Simulation summary

Ga$_6$Fe$_6$Hf [Immm, orthorhombic], biaxial ε$_∥$ = -1.5%, (001) plane by LDA -> magnetic moment 0.69 Bohr magnetons per atom
V$_2$Sr$_4$O$_9$ [P6$_3$/m, hexagonal] by r2SCAN -> magnetic moment 0.00 Bohr magnetons per atom
CoPd2Ni [Cm] by optB88-vdW -> magnetic moment 0.79 Bohr magnetons per atom
PdCoMn$_2$ [P4/mmm, tetragonal] by WC -> magnetic moment 2.26 Bohr magnetons per atom
PdCrOSe [Pm, monoclinic] by LDA -> magnetic moment 0.00 Bohr magnetons per atom
alpha′-FeCo by RPBE -> magnetic moment 2.31 Bohr magnetons per atom [measured: saturation moment per atom = 2.5 μB (ordered CsCl type, 298 K, atomically ordered, approximate value)]
Co$_4$FeSrO$_7$ [Cmc2$_1$, orthorhombic] by r2SCAN -> magnetic moment 0.31 Bohr magnetons per atom
RuV2NbO8 [Cm] by PBEsol -> magnetic moment 0.08 Bohr magnetons per atom
Heusler InAu$_2$Tb by PBEsol -> magnetic moment 1.48 Bohr magnetons per atom
NbCrCSi [R3m, rhombohedral] by vdW-DF2 -> magnetic moment 0.33 Bohr magnetons per atom
Au$_3$Gd$_2$RbTe$_5$ [Cmcm, orthorhombic] by PBE+U -> magnetic moment 0.00 Bohr magnetons per atom
cubic double perovskite ReZnBa$_2$O$_6$ by PBE -> magnetic moment 0.10 Bohr magnetons per atom [measured: net moment = 0.024 μB/atom (roughly, the net moment of a canted ferromagnet, at 2 K, by SQUID magnetometry, on a polycrystal)]
SnGdMg [Pnma, orthorhombic] by PBE+U -> magnetic moment 2.55 Bohr magnetons per atom
Ni$_2$Pt$_3$Co$_2$Ru [P4mm, tetragonal] by r2SCAN -> magnetic moment 0.64 Bohr magnetons per atom
Au$_3$Co [Pm$\bar{3}$m, cubic] by r2SCAN (remark: not the ground state) -> magnetic moment 0.51 Bohr magnetons per atom
Fe$_3$BiLi$_4$O$_8$ [R$\bar{3}$m, rhombohedral] by r2SCAN -> magnetic moment 0.31 Bohr magnetons per atom
ReV$_3$S$_8$ [Pmm2, orthorhombic] by r2SCAN+D3(BJ) -> magnetic moment 0.16 Bohr magnetons per atom
CuPtCoFe$_5$ [P4/mmm, tetragonal] by PBEsol -> magnetic moment 1.86 Bohr magnetons per atom
LaSm [R$\bar{3}$m, rhombohedral], +1.5% [1$\bar{1}$00] uniaxial strain by RPBE -> magnetic moment 3.44 Bohr magnetons per atom
VLaSr$_2$O$_6$ [I4/m, tetragonal] by PBE+U -> magnetic moment 0.00 Bohr magnetons per atom
CeSi [Pnma, orthorhombic], uniaxial ε_[010] = -3%, ε$_⊥$ = 0 by PBE -> magnetic moment 0.38 Bohr magnetons per atom [measured: unstrained CeSi (orthorhombic FeB-type, Pnma): saturation moment per atom = 0.875 μB (single crystal)]
CrTi$_2$N$_3$ [Immm, orthorhombic], biaxial ε$_∥$ = +1.6%, (001) plane by optB86b-vdW -> magnetic moment 0.30 Bohr magnetons per atom
VMoSe$_4$ [Cmmm, orthorhombic] by r2SCAN+rVV10 -> magnetic moment 0.28 Bohr magnetons per atom
MnSbSe2I [C2/m], spins alternating (001) planes by mBJ -> magnetic moment 0.00 Bohr magnetons per atom
MnI$_2$ [C2/m, monoclinic] by PBEsol -> magnetic moment 0.00 Bohr magnetons per atom
NiLa$_2$O$_4$ [Fmmm, orthorhombic] by LDA -> magnetic moment 0.00 Bohr magnetons per atom
VSnTe4 [P3m1], spins ferromagnetic by optB88-vdW -> magnetic moment 0.25 Bohr magnetons per atom
HfFe$_2$SrO$_6$ [R32, rhombohedral] by PBEsol -> magnetic moment 0.60 Bohr magnetons per atom
VGe$_3$ [Pm$\bar{3}$n, cubic] by SCAN -> magnetic moment 0.50 Bohr magnetons per atom
MnSiN$_2$ [Pna2$_1$, orthorhombic], biaxial ε$_∥$ = +0.5%, (010) plane by r2SCAN -> magnetic moment 0.00 Bohr magnetons per atom
NiPS$_3$ [C2/m, monoclinic], +1.8% shear, axes [010] and [001] by rev-vdW-DF2 -> magnetic moment 0.00 Bohr magnetons per atom
NiSnPF [P4/mmm, tetragonal], pressurized to 4 GPa by HSE06 -> magnetic moment 0.28 Bohr magnetons per atom